Computed values

Within r2SCAN meta-GGA, ordered Mg₀.₂Hg₀.₈S₀.₄Se₀.₆ (space group Imm2, No. 44) is found to have a volume of 27.5 Å3/atom.
B5 N4 P1 (space group Imm2, No. 44) was studied in DFT (PBEsol), where its volume equals 6.9 Å3/atom.
NaCl-type yttrium monoantimonide was studied in optB86b-vdW, where its volume equals 29.2 Å3/atom. Experiment gives YSb (Fm-3m) a volume of 29.28 Å³/atom (diffraction).
ZnGaF5 (space group Immm) (+1.5% uniaxial strain along [100]) was studied in PET-MAD-S 1.6+D3(BJ) (machine-learned potential), where its volume equals 12.4 Å3/atom.
Hf1 Mo2 N2 V1 (space group Amm2, No. 38) was studied in HISS, where its volume equals 12.3 Å3/atom.
Co3 Fe7 Ni3 Pd1 (space group P4mm, No. 99) was studied in DFT (PBEsol), where its volume equals 11.2 Å3/atom.
Within r2SCAN meta-GGA, ordered ScIn₀.₅Ga₀.₅O₃ (space group R3, No. 146) is found to have a volume of 11.5 Å3/atom.
C1 S14 (space group R3̄m, No. 166) was studied in HSE06+D3, where its volume equals 27.9 Å3/atom. In experiments on it, the volume is 25.30 Å³/atom (diffraction).
B2 Ba1 Ga2 O7 (space group R32, No. 155) was studied in N12, where its volume equals 15.4 Å3/atom. When B2 Ba1 Ga2 O7 (Cmcm) is measured, the volume is 12.36 Å³/atom (diffraction).
TlSe-type InGaTe2 (space group I4/mcm) was studied in r2SCAN meta-GGA, where its volume equals 30.9 Å3/atom.
Within r2SCAN+D3(BJ), C6H3Cl2NO2 (space group P21/m) (at 6 GPa) is found to have a volume of 10.0 Å3/atom. In experiments on C6H3Cl2NO2 (P21/m) at ambient pressure, the volume is 13.26 Å³/atom (293 K, diffraction).
Al2 As1 Ga1 P2 (space group I4mm, No. 107) was studied in revTPSS, where its volume equals 16.9 Å3/atom.
Within DFT (PBEsol), ordered SrHf₀.₅Zr₀.₅P₂ (space group Cmmm, No. 65) (P2/m ordering, 62% unlike pairs) is found to have a volume of 21.5 Å3/atom.
Co2 Mo1 Si3 Ti3 (space group Amm2, No. 38) was studied in DFT (PBEsol), where its volume equals 13.3 Å3/atom.
Pt6Al (space group R-3) was studied in EAM (force field), where its volume equals 15.7 Å3/atom.
Within rVV10, C₅H₁₃Cl₃N₂Mg (space group P2₁, No. 4) is found to have a volume of 11.0 Å3/atom.
Within r2SCAN meta-GGA, Ge1 In1 (space group F4̄3m, No. 216) is found to have a volume of 29.0 Å3/atom.
Within DFT (PBEsol), Ag2 Cd1 Si1 Te4 (space group Aem2, No. 39) (remark: doubtful: it relaxed to a cell whose proportions differ from the given one's by over 8%) is found to have a volume of 30.7 Å3/atom.
Cr1 Hf2 N5 Zr2 (space group Immm, No. 71) (↑↓↑↓ spin stacking of (110) planes) was studied in r2SCAN meta-GGA (remark: doubtful: this method may have relaxed the cell to another structure than the given one), where its volume equals 11.4 Å3/atom.
Within rVV10, C₁₀H₆As₄O₄ (space group Fmmm, No. 69) is found to have a volume of 14.9 Å3/atom.
Within SOGGA, As1 La3 S3 (space group P2₁/m, No. 11) is found to have a volume of 27.6 Å3/atom.
Sr2MnO3 (space group C2/c) was studied in PET-OMat-S (machine-learned potential) (remark: not the ground state), where its volume equals 16.5 Å3/atom.
silicon(IV) fluoride (SiF₄) (space group C2/c, No. 15) was studied in HSE06+D3(BJ), where its volume equals 15.0 Å3/atom. As measured, SiF4 (I-43m) has a volume of 15.83 Å³/atom (diffraction).
H1 Li1 Mg1 Se1 (space group R3̄m, No. 166) was studied in PBEsol+D3(BJ), where its volume equals 17.1 Å3/atom.
ordered In₀.₅Ga₀.₅BP₂ (space group C2, No. 5) (ordered variant in C2) was studied in HSE06 hybrid DFT, where its volume equals 16.6 Å3/atom.
Within MACE-MPA-0 (machine-learned potential), Sc2 Se1 Te2 (space group Immm, No. 71) is found to have a volume of 28.3 Å3/atom.
Within DFT (PBEsol), Cu2 Sb1 Sn1 (space group Amm2, No. 38) is found to have a volume of 18.1 Å3/atom.
Within r2SCAN meta-GGA, Li5 Si1 (space group P6̄2m, No. 189) is found to have a volume of 15.8 Å3/atom.
Ba2 Ir1 Se6 Zn1 (space group Fm3̄m, No. 225) was studied in DFT (PBEsol), where its volume equals 24.9 Å3/atom.
Within r2SCAN meta-GGA, Cu4 Ge1 Si1 Ti3 (space group P6̄2m, No. 189) is found to have a volume of 13.8 Å3/atom.
Within HSE06 hybrid DFT, α-ThSi2-type lanthanum disilicide (space group I4₁/amd, No. 141) is found to have a volume of 21.7 Å3/atom.
beta-SnSe (space group Cmcm) (-1% uniaxial strain along [001]) was studied in rev-vdW-DF2, where its volume equals 26.7 Å3/atom. In the lab, unstrained SnSe (Fm-3m) shows a volume of 27.27 Å³/atom (diffraction).